DFT results

With PBE0, we obtain for chalcopyrite ZnGeP2 a calculated widest gap near the Fermi level of 2.579 eV and a calculated gap between filled and empty levels of 2.579 eV. Measurements on it find a band gap of 2.2 eV (chalcopyrite, 298 K).
With DFT (PBEsol), we obtain for a neutral vacant Ga site (Va_Ga) (site 1 of 3) in GaAlN2 [Cm] (calculated in a cell of 36 atoms) a calculated widest gap near the Fermi level of 2.158 eV and a calculated gap between filled and empty levels of 0.237 eV.
With hybrid DFT (HSE06), we obtain for Rb2NiTe2 [C2/m] a calculated widest gap near the Fermi level of 1.368 eV and a calculated gap between filled and empty levels of 1.368 eV.
Calculations on neutral antisite Se on the S sublattice (Se_S) (site 1 of 3) in Cd4S3Se [P3m1] (calculated in a cell of 32 atoms) with PBE0@PBE yield a calculated widest gap near the Fermi level of 2.398 eV and a calculated gap between filled and empty levels of 2.398 eV.
With DFT (PBEsol), we obtain for GeSb2Se4 [R3m] a calculated widest gap near the Fermi level of 0.221 eV and a calculated gap between filled and empty levels of 0.221 eV.
Calculations on LiTaO3 [Cmcm] with HSE03 yield a calculated widest gap near the Fermi level of 4.908 eV and a calculated gap between filled and empty levels of 4.908 eV. As measured, LiTaO3 (R3c) has a band gap of 4.64 eV (optical absorption edge).
With HSEsol, we obtain for Se-site Sb (Sb_Se) (site 2 of 4) in WSSe [P3m1] (sublattice concentration 1/12) a calculated widest gap near the Fermi level of 0.637 eV and a calculated gap between filled and empty levels of 0.000 eV. As measured, WSSe (P3m1) has an optical gap of 1.9 eV (film, 1 layer, 0 K, photoluminescence).
With PBE0@PBE, we obtain for Se-site S (S_Se) (6-fold site) in a sheet of Sb4Se3Te3 (sublattice concentration 1/6) a calculated widest gap near the Fermi level of 1.545 eV and a calculated gap between filled and empty levels of 1.545 eV.
With DFT (PBEsol), we obtain for a sheet of LiO4Br a calculated widest gap near the Fermi level of 3.358 eV and a calculated gap between filled and empty levels of 3.358 eV.
Calculations on Ga2AlP2As [P3m1] with hybrid DFT (HSE06) yield a calculated widest gap near the Fermi level of 2.007 eV and a calculated gap between filled and empty levels of 2.007 eV.
With rev-vdW-DF2, we obtain for ScB7N8 [Cm] a calculated widest gap near the Fermi level of 1.067 eV and a calculated gap between filled and empty levels of 1.067 eV.
With PBE0@PBE, we obtain for a neutral vacant O site (Va_O) (site 4 of 4) in Y2TaNbO8 [C2] (calculated in a cell of 24 atoms) a calculated widest gap near the Fermi level of 3.541 eV and a calculated gap between filled and empty levels of 2.778 eV.
With PBE0, we obtain for GaAl4N5 [Imm2] a calculated widest gap near the Fermi level of 5.124 eV and a calculated gap between filled and empty levels of 5.124 eV.
With rev-vdW-DF2, we obtain for a neutral N vacancy (site 2 of 3) in Sc4InN5 [R-3m] (30-atom cell) a calculated widest gap near the Fermi level of 0.213 eV and a calculated gap between filled and empty levels of 0.000 eV.
Calculations on neutral interstitial Br (Br_i) in wurtzite LiBr (calculated in a cell of 36 atoms) with optB88-vdW yield a calculated widest gap near the Fermi level of 3.306 eV and a calculated gap between filled and empty levels of 0.534 eV. In experiments on undoped LiBr (Fm-3m), the band gap is 7.9 eV.
Calculations on neutral antisite Zn on the Sn sublattice (Zn_Sn) in ZnSnO3 [R32] (calculated in a cell of 40 atoms) with PW91 (remark: doubtful: a missing or small moment may come from starting with too little spin, or none) yield a calculated widest gap near the Fermi level of 1.366 eV. Measurements on ZnSnO3 (phase not stated) find a band gap of 3.5 eV (1e+20 carriers per cm³).